BeHgZn3S5 [R3m] by SG4 -> hole effective mass m_h* harmonically averaged over directions 0.526 m₀
AlB2-type zirconium diboride, [0001], [1-100] shear strain component = +4.5% by r²SCAN (remark: without LO-TO splitting) -> maximum zone-center phonon frequency (no LO-TO splitting) 775 cm-1
ordered Mg0.75Zn0.25O [P-6m2] by r²SCAN -> formation enthalpy -2.6 eV atom⁻¹
Na2Se5 [C2/m] by LDA (remark: doubtful: it includes the strain energy of another functional's geometry) -> formation enthalpy -0.5 eV atom⁻¹
β-CsSiH3 by LDA -> average volume per atom 18 Å³/atom
Zr6AuGa [Pm-3] by HSE06 -> calculated band gap E_g 0.0 eV
ReRh2 [Immm] by MS-PBEl -> average volume per atom 14 Å³/atom
Cs2ZnSiTe4 [I-42m] by LDA -> formation enthalpy -0.6 eV atom⁻¹
Mg2CuAlSe4 [I-42m], -1.5% equibiaxial strain in (100) by r²SCAN -> wavenumber of the lowest-lying optical phonon at the Brillouin zone centre (negative if imaginary) 65.67 cm-1
ZrFe2Ga [Fm-3m] by PBEsol -> Debye temperature (elastic) 455.4 K
MgHg6Se6Te [R3m] by r²SCAN -> formation enthalpy -0.4 eV atom⁻¹
rocksalt lead selenide by LDA -> average volume per atom 28 Å³/atom [experiment: volume 28.71 Å³/atom (diffraction)]
RuNi3Si2 [P4mm] by mBEEF -> formation enthalpy -0.5 eV atom⁻¹
HfSnO4 [P2_1/m] by PBEsol -> average volume per atom 20 Å³/atom
ordered BeHgSe0.5S1.5 [Pm] by r²SCAN -> crystal density 6.111 g/cc, mean nearest-neighbour (NN) spacing 2.243 Å, a 6.326 Å, cell length b 3.759 Å, c-axis lattice parameter 6.791 Å, β angle of the conventional unit cell 90.41 °
ordered TlGaS1.5Te0.5 [P3m1] by LDA (VWN) -> calculated band gap E_g 0.2 eV
ordered In0.5Ga0.25Al0.25Sb [P-4m2] by LDA -> elastic modulus C44 33.82 GPa, Poisson's ratio from the Hill-averaged bulk and shear moduli 0.277, H_V (empirical estimate) 4.051 GPa, polycrystalline longitudinal sound velocity 3.983 km/s, polycrystalline shear wave velocity 2.212 km/s, Debye temperature (elastic) 234.0 K
Ca2ZnTe2S [Immm] by PBEsol -> average volume per atom 26 Å³/atom
LaRhAs [I4_1md], -1.5% equibiaxial strain in (001) by r2SCAN+SOC -> density of electronic states g(E) within roughly 0.2 eV on either side of the Fermi level 0.502 states/eV per atom, total energy per atom referenced to zero strain 3.526 meV per atom, average in-plane normal stress (+ tensile, − compressive) -1.657 GPa
GeHf3C3Sn [Pmm2] by SCAN (remark: doubtful: it includes the strain energy of another functional's geometry) -> formation enthalpy -0.1 eV atom⁻¹
Li2ZrP2 [P-3m1] by r²SCAN -> crystal density 3.249 g/cc, mean nearest-neighbour (NN) spacing 2.489 Å, a 3.866 Å, c-axis lattice parameter 6.596 Å, ⟨d_NN⟩ (Li site, 4-fold coordination) 2.486 Å
In2AlN3 [P3m1] by PET-OMAD-S (machine-learned potential) -> average volume per atom 14 Å³/atom
Ba2IrO4 [I4/mmm], -1% equibiaxial strain in (110) by HSE06 -> calculated band gap E_g 0.0 eV [experiment: Ba2IrO4 (I4/mmm): band gap 0.11 eV (film, 295 K, optical absorption edge)]
Ti2V3Pd [R-3m] by HSE12 -> density of electronic states g(E) within roughly 0.2 eV on either side of the Fermi level 0.496 states/eV per atom